HfTiMnNi (P4mm) by HSE (remark: without LO-TO splitting) → ω_max(Γ) 326 cm⁻¹
rhombohedral As2Te3, -3% uniaxial strain along [0001] by rVV10 (remark: without LO-TO splitting) → ω_max(Γ) 177 cm⁻¹ [expt.: unstrained As2Te3 (R-3m): highest zone-centre phonon 198.3 cm⁻¹ (powder, 295 K, Raman scattering)]
ceria (CeO2) (Fm-3m), +1.5% uniaxial strain along [001] by GGA-PBEsol (remark: without LO-TO splitting) → ω_max(Γ) 438 cm⁻¹ [expt.: unstrained CeO2 (cubic fluorite, Fm-3m): highest zone-centre phonon 464 cm⁻¹ (ceramic, 300 K, Raman scattering)]
BaCu2B2 (I4/mmm) by MACE-MPA-0 (machine-learned potential) (remark: without LO-TO splitting) → ω_max(Γ) 371 cm⁻¹
W2RhCu (I4/mmm) by HSE (remark: without LO-TO splitting) → ω_max(Γ) 224 cm⁻¹
SrPdRhGe2 (I-4m2) by HSE (remark: without LO-TO splitting) → ω_max(Γ) 221 cm⁻¹
Cd2Hg2ZnSe5 (Cm), on the lattice of Cd2Hg2ZnS5 by r²SCAN (remark: without LO-TO splitting) → ω_max(Γ) 261 cm⁻¹
InGa3P3Sb (Pm), +4.5% shear strain between [010] and [100] by HSE (remark: without LO-TO splitting) → ω_max(Γ) 350 cm⁻¹
Cd2SSe (I4_1/amd), at 2 GPa by SevenNet-l3i5 (machine-learned potential) (remark: without LO-TO splitting) → ω_max(Γ) 237 cm⁻¹
SrCaBi4O8 (Cm), -1.2% biaxial strain in the (100) plane by r2SCAN+D3(BJ) (remark: without LO-TO splitting) → ω_max(Γ) 680 cm⁻¹
TiTaGe (I4/mmm) by r²SCAN (remark: without LO-TO splitting) → ω_max(Γ) 273 cm⁻¹
Hg3Se2Te (P3m1) by optPBE-vdW (remark: without LO-TO splitting) → ω_max(Γ) 156 cm⁻¹
Zr2SiGeO8 (I-4m2), +2% biaxial strain in the (110) plane, other dimensions held by GGA-PBEsol (remark: without LO-TO splitting) → ω_max(Γ) 902 cm⁻¹
Ta4AlGe (I422) by vdW-DF2 (remark: without LO-TO splitting) → ω_max(Γ) 384 cm⁻¹
TiCu2Ir (Pmm2) by MACE-MPA-0 (machine-learned potential) (remark: without LO-TO splitting) → ω_max(Γ) 239 cm⁻¹
CsRbLi2Te2 (P4mm), on the lattice of CsRbLi2Se2 by GGA-PBEsol (remark: without LO-TO splitting) → ω_max(Γ) 375 cm⁻¹
Cu3PTe4 (P-43m) by r²SCAN (remark: without LO-TO splitting) → ω_max(Γ) 257 cm⁻¹
vulcanite CuTe (Pmmn), +4.5% biaxial strain in the (001) plane by r2SCAN+D3(BJ) (remark: without LO-TO splitting) → ω_max(Γ) 183 cm⁻¹
Fe2Pd3Zn (P4/mmm) by SevenNet-l3i5 (machine-learned potential) (remark: without LO-TO splitting) → ω_max(Γ) 346 cm⁻¹
YTaB4 (P6/mmm) by PET-OMat-S (machine-learned potential) (remark: without LO-TO splitting) → ω_max(Γ) 748 cm⁻¹
W5Cr (P4/mmm) by GGA-PBEsol (remark: without LO-TO splitting) → ω_max(Γ) 295 cm⁻¹
InAlSb2 (P-4m2) by PBEsol+D3(BJ)-ATM+SOC (remark: without LO-TO splitting) → ω_max(Γ) 325 cm⁻¹
Ti4NiAu (P4/mmm) by HSE (remark: without LO-TO splitting) → ω_max(Γ) 324 cm⁻¹
Cs3RbBr4 (Cmmm), +2% uniaxial strain along [001] by GGA-PBEsol (remark: without LO-TO splitting) → ω_max(Γ) 86 cm⁻¹
RbCrF6 (R-3) by GGA-PBEsol (remark: without LO-TO splitting) → ω_max(Γ) 653 cm⁻¹
Ag2CdGeS2Te2 (Fmm2) by PET-OMat-S (machine-learned potential) (remark: without LO-TO splitting) → ω_max(Γ) 299 cm⁻¹
stannite Cu2CdSiTe4 (I-42m) by B3LYP+SOC (remark: without LO-TO splitting) → ω_max(Γ) 340 cm⁻¹
MgHgZnSe3 (Pmm2) by GGA-PBEsol (remark: without LO-TO splitting) → ω_max(Γ) 322 cm⁻¹
BaSr2O3 (Immm) by rigid-ion Morse (force field) (remark: without LO-TO splitting) → ω_max(Γ) 503 cm⁻¹
Sc2As2STe5 (R3m) by r2SCAN+rVV10 (remark: without LO-TO splitting) → ω_max(Γ) 290 cm⁻¹
CrAl2 (P6/mmm) by GGA-PBEsol (remark: without LO-TO splitting) → ω_max(Γ) 447 cm⁻¹
zinc-blende SiGe (F-43m), +2.4% biaxial strain in the (110) plane by PET-MAD-S 1.6 (machine-learned potential) (remark: without LO-TO splitting) → ω_max(Γ) 403 cm⁻¹ [expt.: Si0.5Ge0.5 (diamond-type random alloy, Fd-3m): highest zone-centre phonon 490 cm⁻¹ (film, 300 K, Raman scattering)]